Simulation summary

With r2SCAN, we obtain for In5As3S3 (Cm, no. 8) a magnetic moment of 0.0 Bohr magnetons per atom. Calculations on yttrium oxyorthogermanate (Y2GeO5) (C2/c, no. 15) (temperature: 300) with r2SCAN yield a phonon thermal conductivity along the c axis at room temperature from r2SCAN Boltzmann transport calculations of 3.02 W/m-K. With r2SCAN, we obtain for Ni2ZrYP2 (P63/mmc, no. 194) an average volume per atom of 16 A^3/atom. Calculations on α-beryllium dihydride with HSE06 yield a calculated band-gap energy of 6.7 eV. With r2SCAN, we obtain for IrFe3 (P4/mmm, no. 123) a volumetric mass density of 11.73 g/cm3, an E_compound − E_competing phases of -17 meV/atom, an atomisation energy per atom of 5.44 eV/atom and a DOS(E_F) of 0.35 per eV per atom. With r2SCAN, we obtain for the (021) face of trisodium antimonate (Na3SbO4) (P2/c, no. 13) a surface energy per unit area of 0.8 J/m^2. Calculations on HfMgN2 (R-3m, no. 166) with r2SCAN+rVV10 yield a shear modulus μ of 148 GPa and a modulus of elasticity of 356 GPa. With r2SCAN+rVV10, we obtain for TlBiSe2 (R-3m) a shear modulus μ of 23 GPa and a modulus of elasticity of 58 GPa. Calculations on GaZnLuO4 (R3m, no. 160) with HSE06 yield a calculated band-gap energy of 4.1 eV. Calculations on the (210) face of lithium cesium chromate (CsLiCrO4) (F-43m, no. 216) (spin polarization neglected) with r2SCAN yield a surface energy per unit area of 0.4 J/m^2. With the Boltzmann equation for a metal (on r2SCAN's electron-phonon coupling, with PBEsol's spin-orbit correction), we obtain for PaSc3Pd12 (P4/mmm) an electron λ_mfp (300 K, r2SCAN, any SOC correction applied) of 22.6 nm, an electron-phonon resistivity ρ_e-ph at room temperature of 12.61 μΩ cm, a 300 K resistivity of 8-nm-wide square nanowires from r2SCAN, corrected for spin-orbit interaction where applicable of 25.4 μΩ cm, a r2SCAN Drude scattering time τ of electrons at room temperature, including any SOC correction of 42.0 fs, a resistivity along the most resistive direction divided by that along the least resistive (r²SCAN, any spin-orbit correction included) of 1.32 and a ρ_ph(300 K) along the best-conducting direction (r2SCAN, SOC-corrected where applicable) of 11.59 μΩ cm. Calculations on X2-scandium monosilicate (C2/c, no. 15) with PBE0 (remark: without LO-TO splitting) yield a top zone-centre optical mode of 1025 1/cm. Calculations on the (42-1) ordered BeTe0.6Se0.4 surface (C2, no. 5) with r2SCAN+rVV10 yield a surface energy per unit area of 0.6 J/m^2. Calculations on Mn3V3Si2 (R3m, no. 160) (double counting: fixed, bands: r2scan, kelvin: 600) with r2SCAN+DMFT at 600 K with a fixed double counting yield a relative change in ρ at one-tenth of the assumed scattering rate of 51 %. Experimentally, Bi4O7 (P-1) has a volume of 15.47 Å³/atom (diffraction). With r2SCAN, we obtain for Bi4O7 (P-1) an average volume per atom of 16 A^3/atom. Experimentally, ScPO4 (I41/amd) has a band gap of 7.2 eV. With HSE06, we obtain for zircon-type scandium orthophosphate a calculated band-gap energy of 6.7 eV.